Calculated properties

When tetragonal InGaSc2N4 in P-42m (fixed InGaAl2N4 cell) is calculated with GGA-PBE, the lowest zone-centre optic mode frequency (negative when imaginary) is 117.9 1/cm and the mean electronic dielectric constant ε∞ is 6.484. We ran GGA-PBE on FeAs2 in Pnnm and found that its atomic volume is 15 Å^3/atom. Experiment gives it a volume of 15.24 Å³/atom (diffraction).